At the PBE0 level, NaNCO (space group R3m, No. 160) (under uniaxial strain of +2.4% in the [0001] direction) shows a theoretical smallest direct gap of 6.730 eV. At the DFT (PBEsol) level, HgGeSe2 (space group Pmn21) (-1.2% biaxial strain in the (001) plane) shows an a-axis length of 3.869 Å, a b-axis length of 4.505 Å, a c-axis length of 10.57 Å, a mass per unit volume of 7.771 g/cm³, a mean nearest-neighbour distance of 2.486 Å and a min. Se–1NN distance of 2.425 Å. According to MACE-MPA-0 (machine-learned potential), Pb₅S₃Se₂ (space group Imm2, No. 44) has an average volume per atom of 28.5 Å^3/atom. At the PW91 level, HfAuTeSe (space group R3m) (at 8 GPa) shows a N(E) within ~0.2 eV of E_F of 0.591 states/eV per atom and a mean magnitude of the group velocity on the Fermi surface of 5.034 10⁵ m/s. At the LDA+U level, Cu₂ZnSnO₄ (space group P4mm, No. 99) shows a N(E) within ~0.2 eV of E_F of 0.306 states/eV per atom. According to revPBE+D3(BJ), CdZn3O4 (space group Pm) has a theoretical band-gap energy of 0.43 eV. As measured, CdZn3O4 (alloy, P63mc) has a band gap of 2.46 eV (film, near-band-edge luminescence). According to r2SCAN meta-GGA, NaMgF₃ (space group Pnma, No. 62) (biaxially strained by +1.5% in the (001) plane) has an average volume per atom of 11.3 Å^3/atom. As measured, unstrained NaMgF3 (Pnma) has a volume of 11.28 Å³/atom (diffraction). According to DFT (PBE), KLaSn₂O₆ (space group Fm3̄m, No. 225) has a mass per unit volume of 6.164 g/cm³, a mean nearest-neighbour distance of 2.219 Å, an a-axis length of 8.199 Å and a K-site bond length averaged over the 12 nearest neighbours of 2.899 Å. At the DFT (PBE) level, CdZnW2O8 (space group P2) (+1.6% biaxial strain in the (100) plane, other dimensions held) (remark: doubtful) shows a harmonic average of the effective mass of holes over crystal directions of 2.721 m_e. At the DFT (PBEsol) level, Ba₂LaNbO₆ (space group P4/mmm, No. 123) (at a pressure of 7.5 GPa) shows an average volume per atom of 15.4 Å^3/atom. Experiment gives Ba2LaNbO6 (C2/m) at ambient pressure a volume of 15.61 Å³/atom (300 K, diffraction). According to DFT (PBEsol), CsCl-type MgRh (space group Pm-3m) has a second-order elastic constant C44 of 82.16 GPa, a ν_H of 0.291, a polycrystalline longitudinal elastic wave velocity v_l of 5.446 km s⁻¹, a transverse acoustic velocity v_T in polycrystalline form of 2.956 km s⁻¹ and a θ_D from the mean sound velocity of 401.3 K. According to DFT (PBEsol), Li2AgHF2 (space group P-3m1) has an a-axis length of 2.906 Å, a c-axis length of 8.147 Å, a mass per unit volume of 4.481 g/cm³, a mean nearest-neighbour distance of 2.081 Å, a min. H–1NN distance of 2.054 Å and a maximum distance from H to its first-shell neighbors of 2.054 Å. At the optB88-vdW level, WMoS3Se (space group P3m1) (+2% biaxial strain in the (0001) plane) shows a theoretical band-gap energy of 0.57 eV. According to GW (G₀W₀@LDA), KSr₂AsBr₂ (space group P6̄m2, No. 187) has a theoretical smallest direct gap of 0.990 eV. At the PET-OMAD-S (machine-learned potential) level, AgCu₂Sn (space group Pm, No. 6) (under uniaxial strain of +1.2% in the [001] direction) shows an average volume per atom of 15.4 Å^3/atom. According to PET-OMat-S (machine-learned potential), Mg₃PCl₃ (space group Pm3̄m, No. 221) has an average volume per atom of 20.6 Å^3/atom.